Computed values

| compound | symmetry | system | observed | method | remark | result |
|---|---|---|---|---|---|---|
| orthorhombic VCaO<sub>3</sub>(1 0 0) surface | - | - | - | r2SCAN | - | work function φ 4.09 eV |
| orthorhombic TaThN<sub>3</sub> | Pnma | - | - | PBEsol | - | total magnetic moment per atom 0.00 μB/atom |
| hexagonal Ti<sub>2</sub>PSe<sub>2</sub> | P6<sub>3</sub>mc | - | - | r2SCAN | - | density 4.75 g/cm3; E<sub>hull</sub> (compound itself excluded from the hull) 21 meV/atom; cohesive energy (E<sub>coh</sub>) 4.85 eV per atom; density of states at the Fermi level 0.52 per eV per atom |
| TlLaSc7In7F48 | R3 | - | - | r2SCAN0 | - | formation energy -3.59 eV per atom |
| Ca3GeO4(O2) | Pnma | - | - | r2SCAN+rVV10 | - | formation energy -2.63 eV per atom |
| Pd2HfGa | P63/mmc | (10-12) surface | - | PBEsol | - | surface formation energy 1.79 J m⁻² |
| Rh5CuIn6 | Pmmn | (001) surface | - | RPBE | - | RPBE-calculated hydrogen adsorption energy ΔE_H* -0.13 eV |
| monoclinic V<sub>2</sub>HgTeO<sub>8</sub> | P2<sub>1</sub>/c | - | - | r2SCAN | - | shear elastic modulus 15 GPa; Young modulus 38 GPa |
| GdIn23As8Se24 | Cm | - | - | r2SCAN+rVV10 | - | formation energy -0.60 eV per atom |
| tetragonal Zr<sub>31</sub>BiO<sub>64</sub> | I-4m2 | - | - | HSE06 | - | calculated band gap E<sub>g</sub> 1.93 eV |
| tetragonal Sn<sub>2</sub>Sc<sub>3</sub>Ba<sub>2</sub>O<sub>2</sub> | I4/mmm | - | - | r2SCAN | the magnetic order is undecided | largest atom-resolved magnetic moment 0.34 μ_B; J<sub>s</sub> 0.06 T; magnitude of the spin polarisation P at the Fermi energy 76 %; magnetic energy difference ΔE = E<sub>other</sub> − E<sub>FM</sub> (lowest-energy other order) 1 meV per magnetic atom |
| rhombohedral Sn<sub>2</sub>Th<sub>3</sub>Sr<sub>4</sub>As<sub>8</sub> | R-3m | - | - | HSEsol | - | mean atomic volume 28.2 A^3/atom |
| Pt7Te13 | P3 | (0001) surface, slab: large | - | BEEF-vdW, on RPBE's structures | - | BEEF-vdW hydrogen adsorption energy E<sub>ads</sub> 0.03 eV; ΔE_OOH* (BEEF-vdW) 3.45 eV; ΔE_H* − ΔE_OOH* (BEEF-vdW) -3.41 eV |
| rhombohedral V<sub>8</sub>Al<sub>6</sub>NiMgO<sub>32</sub> | R3 | - | - | r2SCAN+rVV10 | - | mean atomic volume 11.8 A^3/atom |
| trigonal Ga<sub>4</sub>Nb<sub>9</sub>C<sub>6</sub> | P-31m | - | - | r2SCAN | - | density 6.56 g/cm3; E<sub>hull</sub> (compound itself excluded from the hull) 223 meV/atom; cohesive energy (E<sub>coh</sub>) 6.44 eV per atom; density of states at the Fermi level 0.60 per eV per atom |
| orthorhombic AgKCsPO<sub>4</sub> | Pnma | - | - | r2SCAN | - | compression modulus 39 GPa |
| orthorhombic ordered Hg<sub>0.25</sub>Cd<sub>0.75</sub>Te(1 0 0) surface | Amm2 | - | - | r2SCAN+rVV10 | perhaps lowered by a distortion | surface formation energy 0.34 J m⁻² |
| rhombohedral Ag<sub>24</sub>Si<sub>7</sub>BO<sub>32</sub> | R3 | - | - | r2SCAN | - | shear elastic modulus 24 GPa; Young modulus 68 GPa |
| orthorhombic BeMg<sub>3</sub>S<sub>4</sub> | Pmn2<sub>1</sub> | - | - | a fit to the RPA's screening (on r2SCAN's bands) | - | inverse screening length 1.22 Å⁻¹ |
| orthorhombic CaSi<sub>2</sub>B<sub>2</sub>O<sub>8</sub> | Pnma | - | volume 10.45 Å³/atom (298 K, diffraction) | r2SCAN | - | mean atomic volume 10.5 A^3/atom |
| NaSrSnSe | F-43m | (100) surface | - | r2SCAN | - | surface formation energy 0.19 J m⁻² |
| In3P6N13 | R3m | (10-11) surface | - | r2SCAN | may be polar | surface formation energy 1.77 J m⁻² |
| orthorhombic BiO<sub>2</sub> | Pna2<sub>1</sub> | - | - | r2SCAN | - | total magnetic moment per atom 0.00 μB/atom |
| La4C9 | I-43d | - | - | a learned potential, on slabs that it relaxed and DFT didn't | - | ⟨γ⟩_Wulff (MLIP-relaxed slabs, not DFT-relaxed) 1.14 J m⁻²; surface area share of the dominant form in the equilibrium morphology (slabs relaxed by ML potential, not DFT) 41 %; Wulff shape flatness (MLIP-relaxed slabs, no DFT relaxation) 1; elongation of the Wulff polyhedron based on surface slabs relaxed by a machine-learned force field instead of DFT 1; Wulff shape sphericity (MLIP-relaxed slabs, no DFT relaxation) 0.99 |